DFT results

Task: estimate the LAK result for ZnAlPS (space group R3m, No. 160).
Answer: computed minimum vertical band gap 3.130 eV

Task: estimate the r2SCAN meta-GGA result for Ga2Al2As3Sb (space group Cmm2) (+2% uniaxial strain along [010]).
Answer: computed minimum vertical band gap 0.739 eV

Task: estimate the HSE12 result for Ag2CdGeTe2Se2 (space group C2) (+0.75% biaxial strain in the (100) plane).
Answer: computed minimum vertical band gap 0.987 eV

Q: What does ωB97X give for Mg2Hg4Se5S (space group Cm, No. 8) (-0.75% biaxial strain in the (100) plane)?
A: The computed minimum vertical band gap is 5.384 eV.

Task: estimate the HSE06 hybrid DFT result for YRhTe (space group F-43m) (on the lattice of ScRhTe).
Answer: computed minimum vertical band gap 1.523 eV

Q: What does HSE06+D3 give for Hf2S3Se (space group Pm, No. 6) (-1.5% biaxial strain in the (100) plane)?
A: The computed minimum vertical band gap is 1.490 eV, the E(ε) − E(0) is 5.792 meV per atom and the direction-averaged in-plane stress σ_ip (positive for tension) is -2.585 GPa.

Q: What does HSE06 hybrid DFT give for antiperovskite Mg3NSb (at 10 GPa)?
A: The computed minimum vertical band gap is 1.548 eV.
Measurements on Mg3NSb (Pm-3m) find a smallest direct gap of 1.3 eV (film, 295 K, optical absorption onset).

Q: What does HSE06 hybrid DFT give for columbite TiO2 (+5.4% shear strain between [001] and [100])?
A: The computed minimum vertical band gap is 4.225 eV.
When unstrained TiO2 (anatase, I41/amd) is measured, the smallest direct gap is 3.98 eV (experiment quoted from earlier work).

Task: estimate the DD-RSH-CAM result for Zr3SeS5 (space group R3) (-1% biaxial strain in the (0001) plane).
Answer: computed minimum vertical band gap 2.236 eV

Q: What does HSE06 hybrid DFT give for Al2NP (space group Pmc21)?
A: The computed minimum vertical band gap is 1.615 eV.

Q: What does MS2 give for SnGeSi6 (space group Pmm2, No. 25)?
A: The computed minimum vertical band gap is 0.734 eV.

Task: estimate the HSE06 hybrid DFT result for RbNa2Sc3S6 (space group Cm, No. 8).
Answer: computed minimum vertical band gap 3.384 eV

Q: What does MGGAC give for Al4NP2As (space group R3m, No. 160) (on the lattice of Ga4NP2As)?
A: The computed minimum vertical band gap is 0.788 eV.

Task: estimate the WC result for CsAcF4 (space group P4/mmm, No. 123) (+1% uniaxial strain along [001]).
Answer: computed minimum vertical band gap 6.455 eV

Q: What does r²SCAN+rVV10 give for Sn3GeS4 (space group Pm, No. 6)?
A: The computed minimum vertical band gap is 1.352 eV.
When Ge0.25Sn0.75S (Pnma) is measured, the smallest direct gap is 1.31 eV (nanostructure, diffuse reflectance).

Task: estimate the rVV10 result for SnPt3S6Se2 (space group P3m1).
Answer: computed minimum vertical band gap 0.665 eV